According to PET-OMat-S (machine-learned potential), Co3Ni2Si10 [Immm] (-1.2% uniaxial strain along [100]) has an energy relative to the unstrained cell of 0.924 meV/atom and a uniaxial stress, positive in tension of -1.888 GPa.
At the DFT (PBEsol) level, Si4CGe3 [Amm2] (-1.6% uniaxial strain along [010]) shows an energy relative to the unstrained cell of 2.413 meV/atom and a uniaxial stress, positive in tension of -2.671 GPa.
At the DFT (PBEsol) level, Li2Mg4CoAu [R-3m] (-1.2% uniaxial strain along [0001]) shows a volume of 16.2 Å³ per atom.
According to LAK, Li2O [Fm-3m] (+1% biaxial strain in the (111) plane) has a volume of 8.0 Å³ per atom. Experiment gives unstrained Li2O (Fm-3m) a volume of 8.18 Å³/atom (diffraction).
According to r2SCAN meta-GGA, palladium ditelluride [Pa-3] has a Poisson's ratio (Hill average) of 0.353, a longitudinal speed of sound in a polycrystal of 3.659 km/s, a transverse speed of sound in a polycrystal of 1.744 km/s and an elastic Debye temperature of 200.4 K. In experiments on PdTe2 (trigonal CdI2 type, P-3m1), the Debye temperature is 202 K (single crystal, calorimetric, thermal relaxation calorimetry).
According to DFT (PBEsol), Ba2FeMoSe6 [I4/m] (at 4.5 GPa) (remark: doubtful) has a volume of 22.8 Å³ per atom.
At the r2SCAN meta-GGA level, Rb2PbGeO4 [C2] (on the lattice of Cs2PbGeO4) shows a calculated band gap of 2.95 eV.
According to DFT (PBEsol), ScAl3O6 [Cm] (on the lattice of GaAl3O6) has an electron effective mass of 0.45 electron masses.
According to DFT (PBE), YGaN2 [P-4m2] (on the lattice of ScGaN2) has a calculated smallest direct gap of 2.007 eV.
At the DFT (PBE) level, BaSnO2Se [P4/mmm] shows a density of states at the Fermi level of 0.215 states/eV per atom, a shear modulus (Hill average) of 46.27 GPa, a Young's modulus (Hill average) of 115.3 GPa, an elastic constant C11 of 158.2 GPa, an elastic constant C12 of 82.38 GPa and an elastic constant C13 of 21.41 GPa.
At the DFT (PBE) level, SrMn2O4 [C2/c] shows a magnetic moment of 0.00 μB per atom.
At the r²SCAN+D3(BJ) level, ZrTiCl8 [P2] (+1.5% biaxial strain in the (001) plane, other dimensions held) (remark: doubtful) shows an electron effective mass of 6.03 electron masses.